Computed values

PBEsol gives BiO2 (space group P42/mnm) an average volume per atom of 15.3 Å³/atom. Measurements on BiO2 (P21/m) find a volume of 23.80 Å³/atom (298 K, diffraction).
PBE predicts that ScBiO2Te (space group I4mm) has an average volume per atom of 18.7 Å³/atom.
rVV10 predicts that Ge2Ga2Te5 (space group P-3m1) has an average volume per atom of 28.5 Å³/atom.
rigid-ion Morse (force field) gives ScZnAlO4 (space group R3m) (biaxially strained by +1% in the (0001) plane) an average volume per atom of 10.8 Å³/atom.